CaNiN (P42/mmc): theory against experiment

Volume
- calculated, r2SCAN-L: 14.67 Å³/atom
- calculated, WC: 14.4 Å³/atom
- calculated, SevenNet-l3i5 (machine-learned potential): 14.87 Å³/atom
- calculated, DFT (LDA): 13.82 Å³/atom
- calculated, OFR2: 14.43 Å³/atom
- calculated, optB86b-vdW: 14.6 Å³/atom
- calculated, SevenNet-0 (machine-learned potential): 14.86 Å³/atom
- calculated, HSE12s: 14.55 Å³/atom
- calculated, DFT-r2SCAN: 14.59 Å³/atom
- calculated, PET-OMat-S (machine-learned potential): 14.88 Å³/atom
- calculated, DFT-PBEsol: 14.32 Å³/atom
- calculated, DFT-HSE06: 14.64 Å³/atom
- calculated, SOGGA: 14.24 Å³/atom
- calculated, DFT-PBE: 14.92 Å³/atom
- measured: 14.98 Å³/atom (diffraction)

Lattice constant a
- calculated, DFT-r2SCAN: 3.524 Å
- calculated, DFT-PBEsol: 3.513 Å
- measured: 3.581 Å (powder X-ray diffraction)

Lattice constant c
- calculated, DFT-PBEsol: 6.952 Å
- calculated, DFT-r2SCAN: 7.05 Å
- measured: 7.01 Å (powder X-ray diffraction)